Calculated properties

* InMo3Se6 (Amm2): DFT (r2SCAN) calculated band gap 0.00 eV
* cubic KTaO3: r2SCAN, without spin-orbit coupling, at 300 K density-of-states mass of the electrons 1.78 mₑ, density-of-states mass of the holes 7.62 mₑ
* LiNi2P2 (I4/mmm): DFT (r2SCAN) density 4.85 g/cm³, energy above competing phases -10 meV/atom, cohesive energy 4.18 eV/atom, states at Fermi level 0.48 per eV per atom
* Ta4Be2C5 (P-3m1): r2SCAN, from the Fermi surface mean plasma frequency 5.05 eV
* SnGeTeS (R3m): HSE06+D3 energy of formation -0.25 eV per atom
* Ti2O2Te (P42/nmc): r2SCAN+U net moment 0.40 μB per atom
* NaHgCdInTe4 (I-4): hybrid DFT (HSE06) calculated band gap 1.13 eV
* CrNbO4 (P2/c): HSE06, on the structure from r2SCAN+U, of the electrons alone, at long wavelengths refractive index 2.327, birefringence 0.112
* Ga2GeO5 (P-1): Boltzmann equation in the hybrid HSE06 share of the lattice thermal conductivity that is tunnelling between modes at 300 K by the Boltzmann equation in HSE06 7.49 %, ratio of the lattice thermal conductivity in HSE06 at 300 K in the best direction to that in the worst 1.4, lattice thermal conductivity in HSE06 at 300 K in the worst direction 7.24 W/(m K), mean width of the phonons, as a share of their frequency, in HSE06 at 300 K 1.8 %, mean lattice thermal conductivity at 300 K by the Boltzmann equation in HSE06 8.65 W/(m K)
* Hf2Ru4CdTe (I41/amd): DFT-PBEsol shear modulus 98 GPa, Young's modulus 256 GPa
* ZrBe2 (P63/mmc): DFT (r2SCAN) net moment 0.00 μB per atom
* LiAlGeO4 (Imma): hybrid DFT (HSE06) energy of formation -2.38 eV per atom
* Ni(ClO3)2 (P21/c), temperature: 300: Boltzmann equation in the hybrid HSE06 (remark: without scattering by spins) mean lattice thermal conductivity in HSE06 at 300 K 2.3 W/(m K), lattice thermal conductivity in its worst direction at 300 K by the Boltzmann equation in HSE06 1.53 W/(m K), ratio of the best direction's lattice thermal conductivity to the worst's at 300 K by the Boltzmann equation in HSE06 1.98
* Sr3LaBi3 (P213), temperature: 600, carriers: electrons, doping: 19: AMSET, without screening, in r2SCAN with spin-orbit coupling mobility of electrons at 600 K by AMSET 3 cm²/(V s), Seebeck coefficient with 10¹⁹ electrons per cm³ at 600 K by AMSET -541 μV/K, peak power factor with electrons at 600 K by AMSET 8.7 μW/(cm K²)
* R-Nb2O5 (C2/m): DFT (r2SCAN) volume 14.0 Å³ per atom [experimental value: volume 14.64 Å³/atom (diffraction)]
* YHf (P4/nmm): r2SCAN+D4 shear modulus 30 GPa, Young's modulus 78 GPa
* Sc3Si2Se (Pmmn): DFT (r2SCAN) bulk modulus 97 GPa
* MnBe2B2 (C2/m), (11-2) surface: DFT (r2SCAN) work function 4.72 eV
* MgGe2B12 (C2/m): r2SCAN+rVV10 bulk modulus 167 GPa
* CuBS2 (P-4m2): DFT (r2SCAN) volume 14.1 Å³ per atom
* SmBiAl2Mo2O12 (Pc): r2SCAN+U bulk modulus 145 GPa
* Y6WO12 (R-3): DFT (r2SCAN) density 5.89 g/cm³, energy above competing phases -9 meV/atom, cohesive energy 7.14 eV/atom [experimental value: Y6WO12 (Fm-3m): density 6000 kg/m³]
* BaSrHgSn (P4/nmm): r2SCANh energy of formation -0.76 eV per atom
* MgTaRu2 (Fm-3m): r2SCAN+rVV10 volume 14.9 Å³ per atom